Crystal  Symmetry  Case  Method  Volume [Å³ per atom]  observed
IrGaV6  Pm-3  -  MACE-MPA-0 (machine-learned potential)  13.6  -
Sn2CoCa  P4/nmm  at 6 GPa  DFT-LDA  19.6  -
HfZr2Zn3  I4/mmm  -  r²SCAN  18.1  -
SnCo2Ni5  I4/mmm  at 5 GPa  MACE-MPA-0 (machine-learned potential)  11.7  -
RbAsF4  C2  -  SevenNet-l3i5 (machine-learned potential)  20.3  -
Cd2Hg2ZnSe5  I-4m2  -2% uniaxial strain along [001]  PET-OMAD-S (machine-learned potential)  27.1  -
SnAlTi4  P-6m2  -  SevenNet-0 (machine-learned potential)  17.6  -
Si2Ge3  R3m  -  HSE  21.6  -
pyrite-type PdF2  -  -  PET-OMat-S (machine-learned potential)  13.0  PdF2 (P42/mnm): volume 13.87 Å³/atom (diffraction)
SnPbMgTe3  P3m1  -1.5% uniaxial strain along [0001]  HSE  30.8  -
Pb3SeSTe  C2/c  -  SevenNet-0 (machine-learned potential)  30.9  -
PbCu6  R-3m  -  SG4  13.6  -
Mg2Cd2Se3Te  P3m1  -  PET-MAD-S 1.6 (machine-learned potential)  29.2  -
WZ InP  -  -2.4% biaxial strain in the (10-10) plane  HSE  24.9  unstrained InP (F-43m): volume 25.41 Å³/atom (diffraction)
ZnCaAsI  R-3m  -  MACE-MPA-0+D3(BJ) (machine-learned potential)  27.2  -
MoReNb4  Cmmm  at 6 GPa  GGA-PBEsol  16.1  -